Computed values

We ran r2SCAN+rVV10 on BeInF3 (space group Pbca) and found that its volume is 14.7 Å³/atom.
When Heusler SnCuRh2 (space group Fm-3m) is calculated with DFT-PBE, the volume is 15.0 Å³/atom. Experiment gives SnCuRh2 (Fm-3m) a volume of 14.51 Å³/atom (diffraction).
When IF5 (space group I4) is calculated with DFT-r2SCAN, the density-of-states mass of the electrons is 11.07 mₑ, the electron mass in the lightest direction is 0.66 mₑ, the electron mass in the heaviest direction is 23.6 mₑ, the electrons' distance to the next band at their edge is 1.28 eV, the density-of-states mass of the holes is 21.26 mₑ and the hole mass in the lightest direction is 17.13 mₑ.
When Pd6As2P (space group C2/m) is calculated with DFT-r2SCAN, the volume is 15.8 Å³/atom.
When BeZn2K2O4 (space group P-1) is calculated with DFT-r2SCAN, the energy above competing phases is 24 meV/atom.
We ran our DFT code (PBEsol) on Si: silicon with 1 P and 2 Sb added, and 4 Si removed, in charge state +2, structure aae23e and found that its energy from the start is 0.36 eV.
We ran RPBE harmonic vibrations on Ir3Sn/Ir(111) under +1.2% strain at 150 °C and found that its C-O stretch of atop CO is 2025 cm⁻¹.
We ran our DFT code (PBEsol) on Al2O3: α-Al2O3 with 1 Hf added, and 1 Al and 2 O removed, in charge state +1, structure 9f7ed9 and found that its energy from the start is 0.18 eV.
We ran DFT-r2SCAN on NbSb2 (space group C2/m) and found that its volume is 22.9 Å³/atom. Measurements on it find a volume of 22.25 Å³/atom (130 K, diffraction).
We ran DFT-r2SCAN on cubic perovskite CaCsCl3 and found that its formation energy is -2.62 eV/atom.
We ran VASP (PBEsol, Makov-Payne) on neighboring Sc–vacancy pair in ZrO2 (4-fold vacancy site, Δμ(O) = −4 eV) and found that its relaxation energy of the first electron is 0.956 eV, its optical depth of the first electron is 2.02 eV and its correlation energy U is 0.356 eV.
We ran RPBE on Au/Ir/Pd(111) at +1.1% strain and found that its d-band centre is -3.51 eV, its lowest exchange energy with the second layer is 0.80 eV and its dissolution potential is 1.63 V.
We ran our DFT code (PBEsol) on HfO2: monoclinic HfO2 with 1 O and 3 H added, in charge state −1, structure e0487e and found that its energy from the start is -2.33 eV.
When YTlCs2F6 (space group Fm-3m) is calculated with DFT-r2SCAN, the formation energy is -3.34 eV/atom.
When ZnPb3Ge4SiO14 (space group P3) is calculated with DFT-r2SCAN, the formation energy is -1.82 eV/atom.
When AlO(OH) (space group Cmc21) is calculated with r2SCAN+rVV10, the hole self-trapping energy is 0.68 eV and the depth of the self-trapped hole's level is 2.90 eV.
When HfTiN2 (space group I41/amd) is calculated with DFT-r2SCAN, the formation energy is -1.89 eV/atom.
When the Σ5(210) symmetric tilt grain boundary of Ag with segregated B and Y is calculated with DFT-PBE, the work of separation is 1.52 J/m², the segregation energy of the least bound solute is -0.934 eV and the boundary expansion is 1.00 Å.
When Cs3As2Cl9 (space group P-3m1) is calculated with r2SCAN+rVV10, the magnetic moment is 0.00 μB/atom.
We ran r2SCAN+U, scaled to measurement on CdMgCl4 (space group P2/m) (ion: Mn2+, site: Mg) and found that its energy of Mn²⁺'s emission from r2SCAN+U is 1.88 eV.
When IrBO3 (space group R-3c) is calculated with DFT-r2SCAN, the density is 9.05 g/cm³, the energy above competing phases is 102 meV/atom and the cohesive energy is 5.96 eV/atom.
We ran evGW0 from r2SCAN on calcite CaCO3 (space group R-3c) and found that its least direct gap by evGW0 is 9.57 eV.
We ran DFT-PBE on Lu4ON3 (space group Pm-3m) and found that its volume is 13.3 Å³/atom.
When Th5Zn2As2N6 (space group P-3m1) is calculated with DFT-r2SCAN, the density is 9.39 g/cm³, the energy above competing phases is 20 meV/atom and the cohesive energy is 6.02 eV/atom.